DFT results

Formula, Symmetry, Method, Mean atomic volume [Å³/atom], experiment
Lu6TeO12, R-3, MACE-MPA-0+D3(BJ) (machine-learned potential), 12.6, -
CdBiS2Cl, C2/m, PET-OMAD-S (machine-learned potential), 23.3, "CdBiS2Cl (Pnma): volume 23.76 Å³/atom (293 K, diffraction)"
Ba2ZnNSb, P21/m, HSE06, 28.8, -
Cu4Au3AgPt6, P1, PET-OMAD-S (machine-learned potential), 14.5, -
BiIn3Cu4, Pmm2, HSE06, 19.6, -
magnesium telluride (MgTe), Fm-3m, LAK, 27.1, MgTe (P63mc): volume 33.00 Å³/atom (diffraction)
iron monophosphide (FeP), C2/m, PET-OMat-S (machine-learned potential), 11.5, FeP (Pna21): volume 11.65 Å³/atom (diffraction)
RuTa2Sc, Immm, r²SCAN, 17.4, -
ordered Al2Sn0.5Si0.5Te, I-4, HSE06, 28.2, -
BaSrSn4O6, Amm2, MACE-MPA-0 (machine-learned potential), 20.6, -
Sc2Lu2CS3, Cmmm, r²SCAN, 17.7, -
CrTi5Si2, P-4m2, PBEsol, 14.3, -